DFT results

Hf2Si4CGe5 (P3m1) was studied in r2SCAN, where its volume per atom equals 19.0 Å³ per atom.

the tungsten molybdenum sulfide WMoS4 (P-6m2) was studied in MACE-MPA-0+D3(BJ) (machine-learned potential), where its volume per atom equals 17.9 Å³ per atom.

In2PAs (P-4m2) (ε_[001] = +2.25%, uniaxial) was studied in revPBE+D3(BJ), where its volume per atom equals 26.7 Å³ per atom.

Within EDIP (force field), 21R-SiC (R3m) (+1.5% (11-20) biaxial strain) is found to have a volume per atom of 10.6 Å³ per atom. In the lab, unstrained SiC (P3m1) shows a volume of 10.34 Å³/atom (diffraction).

TaVO5 (Cmcm) (at 6 GPa) was studied in PET-MAD-S 1.6 (machine-learned potential), where its volume per atom equals 14.6 Å³ per atom. When TaVO5 (Pnma) at ambient pressure is measured, the volume is 16.19 Å³/atom (diffraction).

Within PET-OMat-S+D3(BJ) (machine-learned potential), the cadmium telluride CdTe is found to have a volume per atom of 34.7 Å³ per atom. When it is measured, the volume is 34.01 Å³/atom (diffraction).

pyrochlore Bi2Sn2O7 (Fd-3m) (at 4.5 GPa) was studied in PBEsol, where its volume per atom equals 13.3 Å³ per atom.

Within r2SCAN, zincblende SnSb is found to have a volume per atom of 39.9 Å³ per atom. Experimentally, SnSb (Fm-3m) has a volume of 28.79 Å³/atom (diffraction).